Q: What does r2SCAN give for cubic Mg<sub>3</sub>Ag<sub>3</sub>Ga<sub>8</sub> in Pm-3m, No. 221?
A: The ΔH<sub>f</sub> is 0.09 eV atom⁻¹.

Task: estimate the r2SCAN result for Sc3TaZn3 in R3m.
Answer: ΔH<sub>f</sub> -0.08 eV atom⁻¹

Task: estimate the r2SCAN result for orthorhombic ZnGeAsP in I2<sub>1</sub>2<sub>1</sub>2<sub>1</sub>, No. 24.
Answer: ΔH<sub>f</sub> -0.25 eV atom⁻¹

Task: estimate the r2SCAN result for Zr3TlN in Pm-3m.
Answer: ΔH<sub>f</sub> -0.85 eV atom⁻¹

Task: estimate the r2SCAN result for orthorhombic La<sub>2</sub>Ni<sub>2</sub>Au in Cmmm, No. 65.
Answer: ΔH<sub>f</sub> -0.52 eV atom⁻¹

Task: estimate the r2SCAN result for tetragonal LiAg<sub>2</sub>In<sub>4</sub> in P4/mmm, No. 123.
Answer: ΔH<sub>f</sub> -0.15 eV atom⁻¹

Task: estimate the r2SCAN+rVV10 result for hexagonal La<sub>3</sub>CuSiSe<sub>7</sub> in P6<sub>3</sub>, No. 173.
Answer: ΔH<sub>f</sub> -1.70 eV atom⁻¹

Q: What does r2SCAN+rVV10 give for cubic BaZrO3 in Pm-3m?
A: The ΔH<sub>f</sub> is -3.67 eV atom⁻¹.
In the lab, BaZrO3 (Pm-3m) shows a formation enthalpy of -1780 kJ/mol (298 K, Barin's thermochemical tables).

Task: estimate the r2SCAN result for NbCoB2 in Pnma.
Answer: ΔH<sub>f</sub> -0.61 eV atom⁻¹

Q: What does r2SCAN give for monoclinic BaSnS<sub>2</sub> in P2<sub>1</sub>/c, No. 14?
A: The ΔH<sub>f</sub> is -1.51 eV atom⁻¹.

Q: What does r2SCAN give for Y3PtAl3Ge2 in P-62m?
A: The ΔH<sub>f</sub> is -0.98 eV atom⁻¹.

Q: What does r2SCAN give for orthorhombic Zr<sub>3</sub>ZnO in Cmcm, No. 63?
A: The ΔH<sub>f</sub> is -1.33 eV atom⁻¹.